compound  space group  system  functional  remark  net spin moment [μB/atom]  measured
Cu3Au-type MnPt₃  -  moments aligned ↑↑↓↓  r2SCAN+SOC  -  0.0  MnPt3 (Pm-3m): net moment 1.01 μB/atom (give or take 0.08, on a bulk sample)
potassium silver manganese bromide (K₂AgMnBr₆)  C2/m  ferromagnetic configuration  MGGAC  -  0.4  -
Ba3Cr2O8  R-3m  +1.5% biaxial strain in the (10-10) plane  DFT-LDA  -  0.2  -
Mg₂CuAs₂O₈  P-1  -  AM05  -  0.1  -
iron bismuth oxide (FeBiO₄)  I4₁/a  -  r2SCAN meta-GGA  -  0.5  -
rutile VO2  P42/mnm  +2.25% shear strain between [110] and [001]  PBEsol+U  -  0.3  -
Mn-Fe-Ni-Ga compound MnFeNi₄Ga₂  P4/mmm  +3% axial strain along [001] at fixed cross-section  HISS  doubtful: it relaxed to a cell whose proportions differ from the given one's by over 8%  1.2  -
MnTiF6  P-1  -3% biaxial strain in the (010) plane, other dimensions held  DFT (PBEsol)  -  0.0  -
CrPt4CoP  P4/mmm  -  r2SCAN meta-GGA  -  0.8  -
lithium zinc iron oxide (LiZnFeO₃)  C2  -  r2SCAN meta-GGA  -  0.0  -
strontium iron molybdenum oxide (Sr₂FeMoO₆)  P4/mmm  P4/mmm ordered phase, 33% dissimilar pairs  HSE06 hybrid DFT  -  0.5  Sr2FeMoO6 (phase not stated): saturation moment per atom 0.347 μB (polycrystal, 5 K, extrapolated to 1/H = 0; partial B-site antisite disorder, SQUID magnetometry)
Ce₂Co₂TiGeH₂  P4mm  -  DFT (PBEsol)  -  0.1  -
Ta-Mn-Ir compound TaMnIr₂  Pmmm  (001) plane strained biaxially by +1.5%  r2SCAN-L  not the ground state  0.0  -
manganese tin nitride (Mn₃SnN)  Cmcm  -  HSE06 hybrid DFT  doubtful: it relaxed to a cell whose proportions differ from the given one's by over 8%  2.6  Mn3SnN (perovskite, Pm-3m): saturation moment per atom 0.396 μB (ferromagnetic, per Mn atom)
La2FeHgO6  R3  R3 order with 43% unlike pairs  DFT (PBEsol)  doubtful  0.2  -
Hf-Ru-Co compound Hf₄Ru₃Co  Pmmm  (001) plane strained biaxially by -0.5%  r2SCAN meta-GGA  -  0.2  -